Calculations on a nanosheet of Mo2S3Se with vdW-DF-cx yield an electron effective mass m* of 0.54 m₀. With DFT-r2SCAN, we obtain for cubic Zn2FeSi [Fm-3m] (at 12 GPa) a total magnetic moment per atom of 0.49 μB/atom. With DFT-PBEsol, we obtain for beta-tin-type InSb [I-4m2] a density of electronic states g(E) within roughly 0.2 eV on either side of the Fermi level of 0.406 states/eV per atom and a mean magnitude of the group velocity on the Fermi surface of 11.99 10⁵ m/s. With DFT-PBEsol, we obtain for orthorhombic TiTaGe2 [Pmm2] a heat of formation of -0.37 eV/atom. With SevenNet-0+D3(BJ) (machine-learned potential), we obtain for MoSSe [P-6m2] (+1.5% biaxial strain in the (0001) plane, other dimensions held) a wavenumber of the lowest-lying optical phonon at the Brillouin zone centre (negative if imaginary) of 15.08 cm^-1. With DFT-PBEsol, we obtain for a sheet of PbCl2 a mean nearest-neighbour distance of 2.893 Å, a thickness between the outermost atoms of 2.988 Å, an a of 4.290 Å and a Cl-site bond length averaged over the 3 nearest neighbours of 2.893 Å. Calculations on pyrite iridium oxide with DFT-PBE yield a heat of formation of -0.70 eV/atom. In the lab, IrO2 (P42/mnm) shows a formation enthalpy of -241.5 kJ/mol (298 K). Calculations on hexagonal Ir2Cu3Al3 [P-6m2] (at 4 GPa) with DFT-PBE yield a volume change of -2.443 %. Calculations on IrCo3 [P-6m2] (+2% biaxial strain in the (0001) plane) with DFT-PBEsol yield a density of electronic states g(E) within roughly 0.2 eV on either side of the Fermi level of 1.294 states/eV per atom, a mean magnitude of the group velocity on the Fermi surface of 2.560 10⁵ m/s, a spin polarisation in the vicinity of the Fermi level of -3.64 %, a maximum site-projected spin moment of 1.683 Bohr magnetons, an energy difference ΔE with respect to the unstrained lattice of 15.54 meV atom⁻¹ and an average in-plane normal stress (+ tensile, − compressive) of 10.02 GPa. With DFT-PBEsol, we obtain for Li3In [Fm-3m] an elastic stiffness coefficient c44 of 28.56 GPa, a Poisson's ratio (Voigt–Reuss–Hill average) of 0.252, a polycrystalline longitudinal sound velocity of 3.869 km s⁻¹, a transverse sound velocity vt of the polycrystalline aggregate of 2.228 km s⁻¹ and a Debye temperature derived from elastic moduli of 282.5 K. Calculations on NiPt [R-3m] with DFT-r2SCAN yield a total magnetic moment per atom of 0.57 μB/atom. When Ni0.5Pt0.5 (alloy, Fm-3m) is measured, the saturation moment per atom is 0.22 μB (average moment per atom). Calculations on orthorhombic Hf3MoN2 [Amm2] (uniaxial strain ∥ [001]: +3.6%) with DFT-PBE yield an average volume per atom of 14.9 Å^3/atom. With DFT-PBEsol, we obtain for rhombohedral AgTaP2 [R-3m] an a of 3.138 Å, a c lattice constant of 23.24 Å, a crystallographic density Dx of 8.817 g/cc and a mean nearest-neighbour distance of 2.585 Å. With MACE-MPA-0 (machine-learned potential), we obtain for orthorhombic SnGe2SiO8 [Imm2] (at 4 GPa) an average volume per atom of 9.8 Å^3/atom. With HSE06@PBE, we obtain for CdZnGeO4 [Imma] (on the lattice of CdZnSiO4) a calculated energy gap of 2.31 eV. Calculations on tetragonal GaAlP2 [P-4m2] with revPBE yield a direction-averaged hole mass mh (harmonic mean) of 0.278 m₀. With DFT-PBE, we obtain for orthorhombic Ta2NbAsO10 [Amm2] (ε_biax = +1.5% in the (001) plane) an a of 7.128 Å, a b lattice parameter of 7.140 Å, a c lattice constant of 9.189 Å, a crystallographic density Dx of 4.898 g/cc, a mean nearest-neighbour distance of 1.825 Å and a shortest O nearest-neighbour distance of 1.721 Å. With DFT-PBE, we obtain for α-iron disilicide (+1.5% strain along the [100] axis, no transverse cell relaxation) a density of electronic states g(E) within roughly 0.2 eV on either side of the Fermi level of 0.401 states/eV per atom, a mean magnitude of the group velocity on the Fermi surface of 2.237 10⁵ m/s, an energy difference ΔE with respect to the unstrained lattice of 2.717 meV atom⁻¹ and a longitudinal stress in uniaxial tension (+) or compression (−) of 4.618 GPa. With DFT-r2SCAN, we obtain for cubic Fe3Sn [Fm-3m] (magnetic ordering: ferromagnetic) a density of electronic states g(E) within roughly 0.4 eV on either side of the Fermi level of 0.814 states/eV per atom, a spin polarisation in the vicinity of the Fermi level of -60.23 % and a maximum site-projected spin moment of 2.788 Bohr magnetons. Experimentally, Fe3Sn (P63/mmc) has an ordered moment of 2.27 μB (single crystal, for Fe, 2 K, SQUID saturation magnetisation per Fe). Calculations on tetragonal Sn5SSeTe3 [I4mm] (ε_biax = +2% in the (110) plane) with AM05 yield a calculated energy gap of 0.19 eV. With optB88-vdW, we obtain for monoclinic Ta3W2C5 [C2/m] (remark: doubtful: it includes the strain energy of another functional's geometry) a heat of formation of -0.33 eV/atom. Calculations on orthorhombic PdWS4 [Imma] with PET-OMat-S (machine-learned potential) yield a bulk modulus B0 of 40 GPa. With DFT-PBEsol, we obtain for triclinic Li4H4SeSO10 [P1] an electron effective mass m* of 1.11 m₀. Calculations on Ta2NbAl6 [C222] with rSCAN yield a density of electronic states g(E) within roughly 0.2 eV on either side of the Fermi level of 0.626 states/eV per atom.